Calculated properties

We ran DFT-PBE on Mn5Co3Pt2 [P4/mmm] and found that its volume is 13.0 Å³ per atom.

We ran DFT (LDA) on Sr2HfGeO6 [Fm-3m] and found that its lowest ω_opt(Γ) (< 0 if imaginary) is -116.0 cm-1.

When ordered Mg0.375Cd0.625Te [Amm2] (Amm2 order with 54% unlike pairs) is calculated with PET-MAD-S 1.6+D3(BJ) (machine-learned potential), the compression modulus is 39 GPa.

When niobium phosphide [P-6m2] is calculated with DFT-PBE, the D(E) averaged from about 0.2 eV below to about 0.2 eV above E_F is 0.270 states/eV per atom, the shear modulus (VRH average) is 113.0 GPa, the E_Hill is 281.7 GPa, the elastic modulus C11 is 262.7 GPa, the elastic modulus C12 is 110.2 GPa and the elastic modulus C13 is 144.1 GPa.

We ran DFT-PBEsol on ordered Zr0.5Ti0.5S2 [Cmmm] and found that its density ρ is 3.555 g/cm³, its mean NN distance is 2.426 Å, its a-axis lattice constant is 8.407 Å, its b-axis lattice constant is 8.467 Å, its lattice constant c is 3.509 Å and its mean distance d_avg of the 3 nearest atoms from the S site is 2.467 Å.

We ran DFT (LDA) on stannite CZTS and found that its volume is 19.2 Å³ per atom. As measured, Cu2ZnSnS4 (I-4) has a volume of 20.02 Å³/atom (293 K, diffraction).

When CaCrO4 [I41/amd] is calculated with revPBE, the m_e* is 1.49 m_e.

We ran DFT-PBEsol on NbMoTiVSi4 [Pmm2] and found that its D(E) averaged from about 0.2 eV below to about 0.2 eV above E_F is 0.546 states/eV per atom.

We ran RPBE on ordered KI0.5Br0.5 [P4/mmm] and found that its E_f is -1.66 eV atom⁻¹.

We ran DFT-r2SCAN on RbNiV2O7 [P2/c] and found that its net magnetization is 0.09 μB per atom.

We ran PW91 on Ga3AlP3As [R3m] (remark: doubtful) and found that its m_e* is 0.16 m_e.

When phi-AgIn2 [I4/mcm] (+1.6% biaxial strain in the (001) plane) is calculated with PET-OMAD-S (machine-learned potential), the volume is 22.1 Å³ per atom. Experimentally, unstrained AgIn2 (I4/mcm) has a volume of 22.17 Å³/atom (diffraction).

When a sheet of Al6Se5S is calculated with PBE0@PBE, the computed bandgap is 3.44 eV.

We ran DFT-PBE on La2Rh3Ni2B4 [Fmmm] and found that its net magnetization is 0.00 μB per atom.

We ran DFT-PBE on K3CrF7 [P4/mbm] (spins ferromagnetic) and found that its a-axis lattice constant is 8.032 Å, its lattice constant c is 5.643 Å, its density ρ is 2.758 g/cm³ and its mean NN distance is 2.172 Å.

When CdCl2-type cadmium bromide is calculated with rev-vdW-DF2, the compression modulus is 20 GPa.

We ran PET-OMat-S (machine-learned potential) on ScCrInC [P-6m2] (remark: without LO-TO splitting) and found that its highest-frequency Γ mode without LO–TO splitting is 588 cm-1.

When NiAs-type scandium monotelluride (+2% biaxial strain in the (0001) plane) is calculated with PET-OMat-S (machine-learned potential), the E_strained − E_unstrained is 4.171 meV/atom and the half-trace of the in-plane stress tensor (compression negative) is 1.316 GPa.

We ran GFN1-xTB (tight binding) on ordered W0.5Mo0.5S2 [P-3m1] (+1% biaxial strain in the (0001) plane, other dimensions held) (remark: doubtful: it relaxed to a cell whose proportions differ from the given one's by over 8%) and found that its E_strained − E_unstrained is 2.326 meV/atom and its half-trace of the in-plane stress tensor (compression negative) is 2.101 GPa.

When potassium phosphide [P6_3/mmc] is calculated with PBE+D3, the computed bandgap is 0.23 eV.

We ran PET-OMAD-S (machine-learned potential) on TaW4GeSi9 [I4mm] (-0.5% biaxial strain in the (001) plane) and found that its volume is 13.6 Å³ per atom.

When B2AsSb [P-4m2] (-2% biaxial strain in the (001) plane) is calculated with DFT-PBE, the strain along the (001) plane normal is 1.051 %.

We ran DFT-PBEsol on alpha-GeTe [R3m] (+0.5% uniaxial strain along [11-20]) and found that its average transverse strain is -0.144 %.

We ran DFT-PBE on Ga2AlN3 [I-4m2] and found that its volume is 11.4 Å³ per atom.